Calculated properties

When InMg₄NbO₈ in #216 is calculated with LAK, the cell volume per atom is 11.6 Å³ per atom.

We ran PBEsol on Au₂NiZn in #119 and found that its cell volume per atom is 14.5 Å³ per atom.

When Ca₂CrN₂ in #12 is calculated with MACE-MPA-0 (machine-learned potential), the cell volume per atom is 16.0 Å³ per atom.

When Sc4Sb3Se in Cmmm is calculated with OFR2, the cell volume per atom is 23.6 Å³ per atom.

We ran PET-OMat-S (machine-learned potential) on CaGePd₃ in #99 and found that its cell volume per atom is 19.1 Å³ per atom.

We ran MACE-MPA-0 (machine-learned potential) on CaLaRu₂Sn₂ in #99 ((001) plane strained biaxially by +4.5%) and found that its cell volume per atom is 26.3 Å³ per atom.

We ran PBEsol on GaIn₂P₃ in #44 and found that its cell volume per atom is 23.5 Å³ per atom.

When B₄InP₅ in #160 is calculated with PBEsol, the cell volume per atom is 13.6 Å³ per atom.

We ran r2SCAN on AgBaP in #194 and found that its cell volume per atom is 26.1 Å³ per atom. Experimentally, it has a volume of 25.76 Å³/atom (diffraction).

When Mn2N in P63/mmc (at 4 GPa) is calculated with HSE06, the cell volume per atom is 8.4 Å³ per atom.

We ran r2SCAN on PdPtRuV in #47 and found that its cell volume per atom is 14.0 Å³ per atom.

We ran WC on ordered In₀.₆Al₀.₄P₀.₈Sb₀.₂ in #160 and found that its cell volume per atom is 25.5 Å³ per atom.

We ran OFR2 on Ba₃OSe₂ in #164 and found that its cell volume per atom is 29.6 Å³ per atom.

When K2HgSnSe4 in I-42m is calculated with r2SCAN, the cell volume per atom is 29.1 Å³ per atom. Measurements on it find a volume of 28.27 Å³/atom (diffraction).

When Y2PtCu in P4/mmm is calculated with N12, the cell volume per atom is 20.5 Å³ per atom.

We ran r2SCAN on CHf₂N₃Zr₂ in #25 and found that its cell volume per atom is 12.1 Å³ per atom.